Computed values

According to DFT (PBEsol), NaTaO3 in R3c has a formation energy of -2.70 eV/atom. In experiments on NaTaO3 (orthorhombic perovskite, Pnma), the formation enthalpy is -1378 kJ/mol (powder, 298 K, oxide melt solution calorimetry with thermochemical cycle).